How well do first-principles methods describe Ho(OH)2Cl (P21/m)?

### Volume
| source | value | notes |
|---|---|---|
| mBEEF | 12.22 Å³/atom | calculated |
| PBEsol | 11.44 Å³/atom | calculated |
| SevenNet-l3i5 (machine-learned potential) | 12.12 Å³/atom | calculated |
| optB86b-vdW | 11.61 Å³/atom | calculated |
| r2SCAN+rVV10 | 11.43 Å³/atom | calculated |
| r²SCAN | 11.78 Å³/atom | calculated |
| experiment | 11.86 Å³/atom | 140 K, diffraction |